DFT results

Crystal, Symmetry, Case, Functional, Remark, Highest phonon wavenumber at q = 0 (without LO–TO splitting) [cm-1], experiment
CsGeTeS₂, P1, cell parameters taken from CsSnTeS₂, r2SCAN, without LO-TO splitting, 439, -
Fe3PtPd2, Cmmm, -, EAM (force field), without LO-TO splitting, 246, -
scrutinyite (PbO₂), -, "ε_[100] = +0.5%, uniaxial", PBEsol, without LO-TO splitting, 596, unstrained PbO2 (P42/mnm): highest zone-centre phonon 653 cm⁻¹ (Raman)
Cd5S4Te, P3m1, on the lattice of Hg5S4Te, PBEsol, without LO-TO splitting, 283, -
Nb₂CrMn, Fm3̄m, "ε_[001] = +1%, uniaxial", r2SCAN, without LO-TO splitting, 268, -
MgHg₅Se₂Te₄, Cm, pressure: 2 GPa, r2SCAN, without LO-TO splitting, 282, -
SbSeCl, R3m, -, rev-vdW-DF2, without LO-TO splitting, 220, -
KAuTe₂, P4/mbm, -, r2SCAN, without LO-TO splitting, 180, -
CsNaCdSnS₄, I4̄, -, PET-OMAD-S (machine-learned potential), without LO-TO splitting, 346, -
Au2AgBi3In2, C222, -, PBEsol, without LO-TO splitting, 118, -
Li₇O₂Cl₃, I4/mmm, pressure: 6 GPa, r2SCAN, without LO-TO splitting, 696, -
CsK₂Br₃, P3̄m1, -, SevenNet-l3i5 (machine-learned potential), without LO-TO splitting, 121, -
AgCuAl6, Cmmm, -, PBEsol, without LO-TO splitting, 336, -
MgHfIrAl, F4̄3m, -, PBEsol, without LO-TO splitting, 332, -
Pt5Mg, P4/mmm, -, PBEsol, without LO-TO splitting, 301, -
fluorite-type NiSi₂, -, "(111) plane strained biaxially by +3.6%, remaining dimensions unchanged", MACE-MPA-0 (machine-learned potential), without LO-TO splitting, 256, -